First-principles data

At the HSE06 level, CsGaO2 [#227] shows an average volume per atom of 19 Å^3/atom.
At the r2SCAN level, BiOS [Cmce] shows an average volume per atom of 18 Å^3/atom.
At the r2SCAN+rVV10 level, NaGeSbO5 [#15] shows an average volume per atom of 12 Å^3/atom. In the lab, it shows a volume of 12.40 Å³/atom (diffraction).
According to r2SCAN+rVV10, TiTaSe [#129] has an average volume per atom of 18 Å^3/atom.
According to r2SCAN, Rh3Si7 [#229] has an average volume per atom of 15 Å^3/atom.
According to r2SCAN, LiSr2Ge3 [#69] has an average volume per atom of 25 Å^3/atom.
At the r2SCAN level, PuReB2 [#62] shows an average volume per atom of 13 Å^3/atom.
At the r2SCAN level, ZnIn2GeN4 [#31] shows an average volume per atom of 13 Å^3/atom.
At the r2SCAN+rVV10 level, defect chalcopyrite ZnGa2S4 [I-4] shows an average volume per atom of 21 Å^3/atom.
According to r2SCAN, γ-MoC [#187] has an average volume per atom of 10 Å^3/atom.
At the r2SCAN+rVV10 level, SrNi2Sb2 [#139] shows an average volume per atom of 21 Å^3/atom.
According to r2SCAN, Zr2PdAl2 [P4/mbm] has an average volume per atom of 18 Å^3/atom.
According to r2SCAN, La6Fe9Al4As [I4/mcm] has an average volume per atom of 20 Å^3/atom.
At the r2SCAN+rVV10 level, Ba6YO7 [#148] shows an average volume per atom of 20 Å^3/atom.
According to r2SCAN, Li2Ca4Si4O13 [#2] has an average volume per atom of 12 Å^3/atom.
At the r2SCAN+rVV10 level, SbAsS3 [Pnma] shows an average volume per atom of 24 Å^3/atom.